Calculated properties

Compound & Space group & experiment & Functional & Result \\
\hline
tetragonal KFeF3 (potassium iron(II) fluoride) & #140 & - & r2SCAN+U & density ρ 3.60 g/cm³; E_hull (compound itself excluded from the hull) -25 meV atom⁻¹ \\
Lu2BiO4Cl & Cmcm & - & DFT-PBE & net magnetic moment μ 0.00 Bohr magnetons per atom \\
orthorhombic BiTeBr (bismuth tellurobromide) & #62 & BiTeBr (P3m1): formation enthalpy -127.2 kJ/mol, or -0.4394 eV/atom (298 K, from decomposition vapour pressure data) & r2SCAN+D4 & E_form -0.52 eV per atom \\
cubic KTl2CrF6 & #225 & - & r2SCAN+U & volume per atom 17.1 Å3/atom \\
orthorhombic Ta2Ru5B4 & #55 & - & DFT-r2SCAN & volume per atom 11.5 Å3/atom \\
CaC6 & R-3m & - & r2SCAN+rVV10 & density ρ 2.59 g/cm³; cohesive energy 7.00 eV per atom; Fermi-level density of states 0.20 per eV per atom \\
K2LiCrF6 & P4/mmm & - & DFT-HSE06 & largest local moment 2.39 Bohr magnetons; saturation magnetic polarisation Js 0.00 T; E(lowest non-FM order) − E(FM) -11 meV per magnetic atom \\
orthorhombic Ba2Si (dibarium silicide) & #62 & formation enthalpy -0.371 eV/atom (powder, Knudsen effusion vapour pressures) & DFT-PBE & E_form -0.34 eV per atom \\
rhombohedral TiVMoB7 & #166 & - & DFT-r2SCAN & E_form -0.69 eV per atom \\
rhombohedral ThHf2N2 & #166 & - & DFT-r2SCAN & E_form -1.44 eV per atom \\
orthorhombic Li2Ni3F8 & #53 & - & r2SCAN+U & E_form -2.48 eV per atom \\
tetragonal Fe4BeB & #97 & - & DFT-r2SCAN & volume per atom 9.7 Å3/atom \\
tetragonal La5Sn3 & #140 & - & DFT-PBE & E_form -0.69 eV per atom \\
monoclinic Li3AlSiO5 & #4 & - & r2SCAN+D4 & density ρ 2.65 g/cm³; E_hull (compound itself excluded from the hull) 12 meV atom⁻¹ \\
tetragonal LaFeRuSi2 & #119 & - & DFT-r2SCAN & density ρ 6.74 g/cm³; cohesive energy 5.52 eV per atom; Fermi-level density of states 0.57 per eV per atom \\
tetragonal ZrCo2Si2 & #139 & - & DFT-r2SCAN & E_form -0.74 eV per atom \\